Calculated properties

With r²SCAN, we obtain for SrCu2O2 in I4_1/amd a computed least direct gap of 2.13 eV. Experiment gives it a band gap of 3.3 eV.
With HSE, we obtain for BiSbTe2S in R3m a computed least direct gap of 0.68 eV and a computed band gap with spin-orbit coupling of 0.06 eV.
Calculations on Fe2GeO5 in P-1 with r2SCANh yield a computed least direct gap of 2.68 eV, a density of 5.02 g/cm³ and an energy above competing phases of 37 meV/atom.
With HSE, we obtain for La4Bi2O9 in P1 a computed least direct gap of 3.83 eV and a computed band gap with spin-orbit coupling of 3.47 eV.